First-principles data

crystal  space group  system  functional  remark  calculated energy band gap [eV]  measured
InN  F-43m  -  HSE06 hybrid DFT  -  0.54  band gap 0.61 eV (zincblende, direct)
Pt₂Pd₂AlZn₃  Fmm2, orthorhombic  -  DFT-LDA  -  0.00  -
A-type lutetium oxide(0001) surface  P3̄m1, trigonal  11.4-Å-thick slab  HSEsol  -  5.28  bulk Lu2O3 (Ia-3): band gap 5.79 eV (optical spectra)
ordered Sc₀.₅In₀.₅N(112̄0) surface  P3m1, trigonal  7.1-Å-thick slab  DFT (PBEsol)  -  1.31  -
monoclinic hafnium oxide(0 0 1) surface  P2₁/c, monoclinic  10.5-Å-thick slab  DFT (PBE)  doubtful: the cells may differ in a second way, such as a distortion that only some of them made, so their differences needn't come from the stated change  4.34  bulk HfO2 (monoclinic, P21/c): band gap 5.8 eV
indium monotelluride  -  (001)-oriented film, thickness ~9 Å, Zn replacing the outermost In atoms  DFT (PBE)  -  0.00  -
SrCa₂Hg₃  P3̄m1, trigonal  -  DFT (PBEsol)  -  0.00  -
half-Heusler TiPtSn  -  -  r2SCANh  -  1.53  -
GeSb₂SeTe₃  R3m, rhombohedral  two-dimensional (2D) nanosheet, 1L  rev-vdW-DF2  -  0.25  -
tantalum pentoxide(0 1 0) surface  Cmmm, orthorhombic  6.5-Å-thick slab  vdW-DF  -  1.92  bulk Ta2O5 (phase not stated): band gap 4.2 eV (300 K)
Zr₂Ni(1 0 1) surface  I4/mcm, tetragonal  8.0-Å-thick slab  r2SCAN meta-GGA  -  0.00  bulk Zr2Ni (I4/mcm): band gap 0 eV (a metal, no gap)
Sb₂Se₂Te  R3̄m, rhombohedral  two-dimensional (2D) nanosheet, 1L  DFT-LDA  -  0.76  -